Calculated properties

Crystal & System & expt. & Functional & Cell volume per atom [Å³/atom] \\
\hline
hexagonal-diamond Ge & +2.4% biaxial strain in the (0001) plane & unstrained Ge (Fd-3m): volume = 22.63 Å³/atom (298 K, diffraction) & DFT (LDA) & 22.7 \\